Calculated properties

Formula; Space group; System; Theory; Cell volume per atom [Å³ per atom]; expt.
ruthenium oxide (RuO2); C2/m; +0.5% biaxial strain in the (001) plane; MACE-MPA-0 (machine-learned potential); 11.7; unstrained RuO2 (P42/mnm): volume 10.45 Å³/atom (diffraction)
barium indium oxide (Ba3In2O6); I4/mmm; +1.5% uniaxial strain along [100]; PET-OMAD-S (machine-learned potential); 17.2; unstrained Ba3In2O6 (I4/mmm): volume 17.29 Å³/atom (diffraction)
Ba2CoNaN; P4/mmm; -; DFT (r2SCAN); 25.2; -
ZrTi3O8; Pm; +2.4% uniaxial strain along [010]; rigid-ion Morse (force field); 12.1; -